First-principles data

Task: estimate the DFT-PBEsol result for the (10-10) surface of CrF3 in R-3c (7.1 Å film).
Answer: max. atomic spin moment ms 2.356 μ_B

Q: What does DFT-PBEsol give for the (100) surface of Mg₅Zn₂O₇ in C2/m, No. 12 (thickness t = 9.4 Å)?
A: The γ_surf is 1.34 J/m^2.

Task: estimate the DFT-PBE result for the (010) surface of Ge₂Sb₂Te₅ in Cm, No. 8 (thickness t = 9.2 Å).
Answer: mean nearest-neighbour distance 2.814 Å, slab thickness between the outermost nuclei 6.767 Å and shortest interatomic distance 2.707 Å

Q: What does DFT-r2SCAN give for the (11-20) surface of delafossite PdCoO2 in R-3m (4.2 Å film) (remark: doubtful: it includes the strain energy of another functional's geometry)?
A: The γ_surf is 1.94 J/m^2.

Q: What does DFT-PBEsol give for the (11-20) surface of MgGeN₂ in P3m1, No. 156 (thickness t = 6.4 Å)?
A: The ionization potential is 5.10 eV.

Task: estimate the DFT-PBE result for the neutral Ge vacancy (VGe) in ordered Ge₀.₂₅Si₀.₇₅O₂ in P2/m, No. 10 (supercell size: 48 atoms).
Answer: average nearest-neighbor outward relaxation at the defect site 0.055 Å and largest displacement of a host atom 0.160 Å

Task: estimate the DFT-PBE result for Sn substituting for Al in In2AlAsSb2 in P3m1 (1 in 4).
Answer: average DOS within approximately ±0.4 eV of the Fermi level 0.128 states/eV per atom

Task: estimate the PET-OMAD-S+D3(BJ) (machine-learned potential) result for a two-dimensional structure of ZrPtS₂Se₂ in Pm, No. 6 (1L).
Answer: cleaving energy 0.75 J/m^2

Task: estimate the DFT-PBE result for ordered TiSi₀.₅Ge₀.₅ in P-6m2, No. 187 (remark: doubtful: it includes the strain energy of another functional's geometry).
Answer: formation enthalpy -0.39 eV per atom

Q: What does DFT-PBE give for the (110) surface of CoNiSi4 in I41/amd (5.7 Å film)?
A: The average DOS within approximately ±0.2 eV of the Fermi level is 0.590 states/eV per atom.

Q: What does RPBE+D3 give for BiAsSb2Se3Te3 in Pm (remark: doubtful: it includes the strain energy of another functional's geometry)?
A: The Bi₂Sb₂Se₃Te₃–As₂Sb₂Se₃Te₃ mixing energy (Cm endmembers as reference) is 3.412 meV/atom.

Q: What does DFT-PBE give for the (100) surface of MgHg₂Zn₃O₆ in C2, No. 5 (thickness t = 15.2 Å)?
A: The EA is 5.34 eV.

Task: estimate the DFT-PBEsol result for Y₂Bi₃SbO₈Br₂ in I4mm, No. 107.
Answer: formation enthalpy -2.09 eV per atom

Task: estimate the PBE+D3(BJ) result for a two-dimensional structure of In₂Te₅ in Cmc2₁, No. 36 (1L).
Answer: ionization potential 4.96 eV

Task: estimate the DFT-PBE result for Nb substituting for Ti (NbTi) (site 3 of 3) in HfTi₃C₂N₂ in Pm, No. 6 (1/12 substitution).
Answer: average DOS within approximately ±0.4 eV of the Fermi level 0.324 states/eV per atom

Task: estimate the DFT-PBEsol result for CsKTl₂O₂ in P-1, No. 2.
Answer: B0 20 GPa

Task: estimate the DFT-PBEsol result for InGaBP₃ in P3m1, No. 156.
Answer: shear modulus (VRH average) 45.74 GPa, aggregate Young's modulus Y (VRH) 116.9 GPa, C11 135.2 GPa, C12 58.72 GPa and C13 48.61 GPa

Task: estimate the DFT-PBE result for the (001) surface of PdTe2 in Pa-3 (10.2 Å film).
Answer: electron work function 4.55 eV

Q: What does DFT-PBEsol give for TiTaNbAl9 in Cm?
A: The average DOS within approximately ±0.4 eV of the Fermi level is 0.265 states/eV per atom and the TiNb₂Al₉–TiTa₂Al₉ mixing energy (C2/m endmembers as reference) is -0.278 meV/atom.

Q: What does DFT-PBEsol give for ScIn₃O₆ in R32, No. 155?
A: The formation enthalpy is -2.14 eV per atom.

Q: What does WC give for P substituting for S (site 4 of 5) in a sheet of W2MoS5Se (1 in 15) (remark: doubtful)?
A: The electron work function is 5.87 eV.

Task: estimate the DFT (LDA) result for TiV₂W₃N₆ in Imm2, No. 44 (remark: doubtful: it includes the strain energy of another functional's geometry).
Answer: VWN₂–TiWN₂ mixing energy (Imm2 endmembers as reference) -1.361 meV/atom

Q: What does DFT-PBEsol give for the (100) surface of Ge₅Sn in I-4m2, No. 119 (H-terminated 8.2 Å slab)?
A: The excess energy per unit surface area vs. the bulk and free H₂ molecules is 0.377 J/m^2.

Task: estimate the DFT-PBE result for the (010) surface of ordered Ga₀.₂₅Al₀.₇₅ in C2/m, No. 12 (thickness t = 11.7 Å).
Answer: electron work function 4.18 eV

Q: What does DFT-r2SCAN give for K2Au3 in Immm?
A: The unit cell dimension a is 4.905 Å, the unit-cell parameter b is 5.498 Å, the unit-cell edge length c is 10.04 Å, the crystallographic density Dx is 8.211 g/cm3, the mean nearest-neighbour distance is 2.992 Å and the shortest interatomic distance is 2.705 Å.
When K2Au3 (Immm) is measured, a = 4.875, b = 5.545, c = 10.004 Å (diffraction, on the paper's own axes).

Q: What does DFT-PBE give for Sb substituting for Sn in SnGe4Si in P3m1 (1 in 4)?
A: The average DOS within approximately ±0.4 eV of the Fermi level is 0.146 states/eV per atom.

Q: What does DFT-r2SCAN give for Fe3Co2Ni in P2/m?
A: The average DOS within approximately ±0.4 eV of the Fermi level is 0.648 states/eV per atom, the spin polarization near the Fermi level is -62.59 % and the max. atomic spin moment ms is 2.958 μ_B.

Task: estimate the vdW-DF-C09 result for the neutral B vacancy (VB) in hexagonal TiB₂ (titanium-rich, 24 atoms/cell) (remark: doubtful: it includes the strain energy of another functional's geometry).
Answer: E_form 2.07 eV

Task: estimate the DFT-PBE result for N substituting for O (NO) in t-ZrO₂ (12.5% N doping).
Answer: unit-cell edge length c 5.233 Å, mean dopant–neighbour distance over the 2 closest atoms 2.161 Å and relative change in mean atomic volume 1.728 %

Task: estimate the DFT (LDA) result for the (100) surface of CaPd₂Si₂ in I4/mmm, No. 139 (thickness t = 4.2 Å).
Answer: electron work function 3.99 eV

Q: What does DFT-r2SCAN give for the (111) surface of Rh in Fm-3m, No. 225 (thickness t = 6.5 Å)?
A: The electron work function is 5.01 eV.
In experiments on it, the work function is 5.2 eV (single crystal, (111) face).

Task: estimate the HSE06@PBE result for the (11-20) surface of ordered AlP₀.₅As₀.₅ in P3m1, No. 156 (thickness t = 15.7 Å).
Answer: calculated minimum vertical band gap 2.343 eV